DFT results

r2SCAN+rVV10 predicts that tetragonal BaLa4Y3Sb3Te5 (space group P4/mmm, tetragonal) has a density of 6.12 g/cc, an E_hull (compound itself excluded from the hull) of 83 meV/atom, a cohesive energy (E_coh) of 4.96 eV per atom and a density of states at the Fermi level of 0.38 per eV per atom.
r2SCANh predicts that orthorhombic Ti3Sn12TeO32 (space group Fmmm, orthorhombic) has a formation energy from the elements of -2.04 eV per atom.
HSE06+D3 gives trigonal AgPt17S36 (space group P-3m1, trigonal) (remark: the magnetic order is undecided) a magnetic moment per atom of 0.02 μ_B/atom.
r2SCAN+rVV10 gives monoclinic PbSnF8 (space group C2/m, monoclinic) a magnetic moment per atom of 0.00 μ_B/atom.
r2SCAN meta-GGA gives orthorhombic MoRh2 (space group Cmcm, orthorhombic) a formation energy from the elements of -0.25 eV per atom.
a hybrid's calculation of manganese's light (HSE06 ΔSCF on r2SCAN+U's structure, scaled to measurement) gives tetragonal ordered Ba0.25Sr0.75BeF4 (space group P-4, tetragonal) an emission energy E_em of Mn²⁺ of 2.6 eV.
r2SCAN+rVV10 predicts that Cu3TaTe4 (space group P-43m) has an elastic shear modulus of 25 GPa and a tensile modulus of 62 GPa.
r2SCAN-L gives monoclinic Mg4Ta6Mo6Ge2C9 (space group C2/m, monoclinic) a volume per atom of 13.6 A^3/atom.
HSE06 hybrid DFT predicts that rhombohedral Pb16PdZr15O48 (space group R3, rhombohedral) has a formation energy from the elements of -2.41 eV per atom.
r2SCAN+U+rVV10 predicts that La2NiHfO6 (space group P21/c) has an incompressibility of 167 GPa.
r2SCAN meta-GGA predicts that tetragonal Mg2OTe (space group P4/nmm, tetragonal) has a density of 4.54 g/cc, an E_hull (compound itself excluded from the hull) of 148 meV/atom and a cohesive energy (E_coh) of 4.00 eV per atom.
r2SCAN+rVV10 predicts that tetragonal Sr2Bi2W3SiO16 (space group P-4, tetragonal) has a volume per atom of 13.6 A^3/atom.
RPA, on RPBE's structures predicts that the (001) surface of CrIrAu (space group P4/nmm) (sites: 2) has a CO adsorption energy E_ads calculated within the random-phase approximation (RPA) of -0.23 eV.
r2SCAN+rVV10 gives Cd2In2Se5 (space group C2) a calculated bandgap energy of 1.17 eV.
r2SCAN meta-GGA predicts that orthorhombic Mg2Zn (space group Ibam, orthorhombic) has a density of 3.27 g/cc, an E_hull (compound itself excluded from the hull) of 3 meV/atom, a cohesive energy (E_coh) of 1.71 eV per atom and a density of states at the Fermi level of 0.36 per eV per atom.
HSEsol predicts that monoclinic Zn30OTe24S5 (space group C2, monoclinic) has a density of 5.62 g/cc and an E_hull (compound itself excluded from the hull) of 50 meV/atom.
r2SCAN meta-GGA predicts that a (001) slab of tetragonal Mn3FeCo4Sb2 (space group I4/mmm, tetragonal) has a r²SCAN ΔE_ads(H) of 0.44 eV, a ΔE_ads(CO) at the r²SCAN level of -0.68 eV and a r²SCAN adsorption energy difference ΔE_H − ΔE_CO of 1.12 eV.
r2SCAN meta-GGA predicts that CsNaSr6Nb16O32 (space group Pm) has a volume per atom of 13.9 A^3/atom.
r2SCAN+rVV10 gives KCuIn2Se4 (space group I-42m) a density of 4.64 g/cc, an E_hull (compound itself excluded from the hull) of 159 meV/atom and a cohesive energy (E_coh) of 3.30 eV per atom.
a fit to the RPA's screening (on r2SCAN's bands) predicts that orthorhombic Cu2ZnGeSe2S2 (space group Pmn2_1, orthorhombic) has an inverse screening length of 1.25 Å⁻¹.
r2SCAN meta-GGA gives tetragonal Hf2Os3Al2 (space group I4/mmm, tetragonal) a density of 14.81 g/cc, an E_hull (compound itself excluded from the hull) of -26 meV/atom, a cohesive energy (E_coh) of 7.06 eV per atom and a density of states at the Fermi level of 0.03 per eV per atom.
the study of doping limits (r2SCAN, against HSE06's band edges) gives rhombohedral Ga3O3N (space group R-3m, rhombohedral) a p-type Fermi-level pinning energy above the valence-band maximum of 2.76 eV and an n-type doping limit below the CBM of -0.11 eV.
r2SCAN meta-GGA predicts that Rh3ZnGeTe (space group P4/nmm) has an elastic shear modulus of 29 GPa and a tensile modulus of 73 GPa.
HSE06 hybrid DFT predicts that mullite-type Bi2Ga4O9 has a magnetic moment per atom of 0.00 μ_B/atom.